With DFT-PBEsol, we obtain for O9 Ru1 Sr3 Zr2 [P4/mmm] a net magnetic moment μ of 0.12 Bohr magnetons per atom.
Calculations on Pt1 Te4 V1 [P2/m] with DFT (LDA) yield a net magnetic moment μ of 0.25 Bohr magnetons per atom.
With DFT-PBE, we obtain for Co2Si [P-62m] (at 5 GPa) a net magnetic moment μ of 0.54 Bohr magnetons per atom.
With PW91, we obtain for Mn3 O4 Zn1 [R-3m] a net magnetic moment μ of 1.77 Bohr magnetons per atom.
With DFT-r2SCAN, we obtain for Co2 Cs1 O5 Rb3 [C2/c] a net magnetic moment μ of 0.00 Bohr magnetons per atom.
With DFT-PBE, we obtain for Co6 Mo1 W1 [P-6m2] (at p = 5 GPa) a net magnetic moment μ of 0.22 Bohr magnetons per atom.
With DFT-r2SCAN, we obtain for Fe3Co2Pt [P4/mmm] a net magnetic moment μ of 2.14 Bohr magnetons per atom.
With WC, we obtain for Cr2 Cu1 O4 [Fd-3m] a net magnetic moment μ of 0.71 Bohr magnetons per atom. In the lab, Cr2 Cu1 O4 (spinel) shows a saturation moment per atom of 0.103 μB (4.2 K, at 10 kOe).
With DFT-r2SCAN, we obtain for LiScNiF6 [P321] a net magnetic moment μ of 0.22 Bohr magnetons per atom.
With DFT-PBEsol, we obtain for Cu1 Mn1 Sb1 [I-4m2] (uniaxial strain ε = +1% along [110]) a net magnetic moment μ of 0.00 Bohr magnetons per atom.
With DFT-PBE, we obtain for Mn3Co3Pt2 [P-4m2] (+0.5% uniaxial strain along [001]) a net magnetic moment μ of 1.82 Bohr magnetons per atom.
With DFT-r2SCAN, we obtain for Co [Fm-3m] a net magnetic moment μ of 1.83 Bohr magnetons per atom. Measurements on it find a saturation moment per atom of 1.7 μB (fcc, bulk phase value).
Calculations on NaLiTiCoO4 [Cm] (+3% shear strain between [001] and [010]) with PW91 yield a net magnetic moment μ of 0.38 Bohr magnetons per atom.
With PBE+U, we obtain for Ba1 F7 In1 Mn1 [C2/c] a net magnetic moment μ of 0.50 Bohr magnetons per atom.
With PBE+U, we obtain for Cs1 Mn1 Na1 O3 [Cmcm] a net magnetic moment μ of 0.00 Bohr magnetons per atom.
With r²SCAN+rVV10, we obtain for Mo1 S1 Te3 V1 [P3m1] a net magnetic moment μ of 0.17 Bohr magnetons per atom.
With optB88-vdW, we obtain for tetragonal BaFe2As2 [I4/mmm] a net magnetic moment μ of 0.00 Bohr magnetons per atom.
Calculations on Al2 B6 Mn1 [R-3m] with DFT-r2SCAN yield a net magnetic moment μ of 0.34 Bohr magnetons per atom.
With DFT-PBE, we obtain for Au3 Cd1 Ni1 Se4 [P-43m] (in the unit cell of Ag3CdNiSe4) a net magnetic moment μ of 0.09 Bohr magnetons per atom.
Calculations on Mn2CoNi [Pmmm] with DFT-PBEsol yield a net magnetic moment μ of 0.00 Bohr magnetons per atom.
With DFT-PBEsol, we obtain for thiospinel FeCr2S4 a net magnetic moment μ of 0.29 Bohr magnetons per atom. In the lab, it shows a saturation moment per atom of 0.214 μB (spinel).
Calculations on Fe2 Ga1 P1 [P21] (+4.5% equibiaxial strain in (001)) with DFT-PBEsol yield a net magnetic moment μ of 0.51 Bohr magnetons per atom.
Calculations on Ga1 Mn1 Ni2 [I4/mmm] (uniaxial strain ε = +3% along [100]) with DFT-PBEsol yield a net magnetic moment μ of 1.02 Bohr magnetons per atom. When unstrained Ga1 Mn1 Ni2 (L21, Fm-3m) is measured, the saturation moment per atom is 1.04 μB (spontaneous magnetisation at 4.2 or 5 K).
Calculations on Ba2 Hf1 O6 Ru1 [P4/mmm] ((001) in-plane biaxial strain of +1.6%, no out-of-plane cell relaxation) with HSE03 (remark: not the ground state; doubtful: the k-mesh, or the interpolation on it, may be too coarse) yield a net magnetic moment μ of 0.21 Bohr magnetons per atom.
Calculations on Fe3Co [R-3m] (-0.5% uniaxial strain along [11-20]) with DFT-PBE (remark: doubtful) yield a net magnetic moment μ of 1.36 Bohr magnetons per atom. Experimentally, unstrained Fe0.75Co0.25 (alloy, Im-3m) has a saturation moment per atom of 2.45 μB (magnetization).
With DFT-PBEsol, we obtain for V3InN4 [Pm-3m] (remark: not the ground state) a net magnetic moment μ of 0.45 Bohr magnetons per atom.
Calculations on SrCaRu2O6 [I-42m] (-0.8% biaxial strain in the (001) plane) with DFT-PBEsol yield a net magnetic moment μ of 0.34 Bohr magnetons per atom.
With PBE+U, we obtain for Fe1 O3 Rb3 [C2/m] a net magnetic moment μ of 0.00 Bohr magnetons per atom.
Calculations on C2 Cr1 Mo2 [P4/mbm] with DFT-PBE yield a net magnetic moment μ of 0.00 Bohr magnetons per atom.
With DFT-PBEsol, we obtain for Fe4Co3Mn [P4/mmm] a net magnetic moment μ of 2.05 Bohr magnetons per atom.
With PBE+U, we obtain for C4 Gd2 Rh5 [Fmmm] a net magnetic moment μ of 1.37 Bohr magnetons per atom.
With DFT-r2SCAN, we obtain for Mo1 S4 V1 [P-6m2] (-3.6% equibiaxial strain in (0001)) a net magnetic moment μ of 0.15 Bohr magnetons per atom.